| Crystal | Space group | System | Functional | Remark | Result | measured |
|---|---|---|---|---|---|---|
| Hf-Ti-Ir-Cu compound Hf2Ti2IrCu | P4/mmm | - | r2SCAN meta-GGA | - | atomic volume 16.9 Å^3/atom | - |
| In3AlGa2As3Sb3 | P31m | - | r2SCAN meta-GGA | - | bulk modulus B0 56 GPa | - |
| LiScTaCoCu2Al3 | Pm | - | TASK | - | mean density of states in a window of roughly ±0.2 eV centred on EF 0.591 states/eV per atom | - |
| Ti3TaAl2N2 | P-3m1 | -1.5% uniaxial strain along [11-20] | PET-MAD-S 1.6 (machine-learned potential) | - | E_strain 2.431 meV atom⁻¹; uniaxial stress σ (positive in tension) -3.821 GPa | - |
| cinnabar CdTe | P3121 | - | Stillinger-Weber (force field) | - | atomic volume 32.5 Å^3/atom | CdTe (F-43m): volume 34.01 Å³/atom (diffraction) |
| BaHfNb2O8 (barium hafnium niobium oxide) | P-3m1 | - | r2SCAN meta-GGA | - | atomic volume 18.0 Å^3/atom | - |
| Sr3Mg2Sb4 (strontium magnesium antimonide) | C2/m | - | DFT (PBEsol) | - | atomic volume 31.0 Å^3/atom | - |
| Au2SnSb (gold tin antimonide) | P-6m2 | - | PET-OMat-S (machine-learned potential) | - | atomic volume 24.1 Å^3/atom | - |
| Cr-Co compound CrCo3 | I4/mmm | - | RPA@PBEsol | doubtful: it includes the strain energy of another functional's geometry | formation energy per atom 0.13 eV/atom | - |
| C8H6N2O2Te4 | P-1 | - | v2-sregTM | - | mean density of states in a window of roughly ±0.4 eV centred on EF 0.092 states/eV per atom | - |
| Ba2SrY3Ag3In3 | Imm2 | - | r2SCAN meta-GGA | - | mean density of states in a window of roughly ±0.4 eV centred on EF 0.650 states/eV per atom | - |
| La-Au-Cu compound LaAuCu4 | F-43m | - | r2SCAN meta-GGA | - | Hill-averaged Poisson ratio 0.376; longitudinal wave velocity of the polycrystalline aggregate 3.887 km s⁻¹; isotropic aggregate VS 1.731 km s⁻¹; Debye characteristic temperature from elastic data 231.7 K | - |
| CuGaClBr3 | P1 | - | HSE06 hybrid DFT | - | calculated VBM–CBM gap 3.50 eV | - |
| ScAgSe2 (scandium silver selenide) | P3m1 | - | DFT (PBEsol) | - | formation energy per atom -1.06 eV/atom | - |
| Mn-Cu-Zn compound MnCu4Zn5 | P4/mmm | - | MS-PBEl | - | mean density of states in a window of roughly ±0.2 eV centred on EF 0.323 states/eV per atom; degree of spin polarisation around EF -18.20 %; largest single-site spin moment (m_max) 2.972 μB | - |
| TiWAs (titanium tungsten arsenide) | P-62m | - | HSE06 hybrid DFT | - | calculated VBM–CBM gap 0.00 eV | - |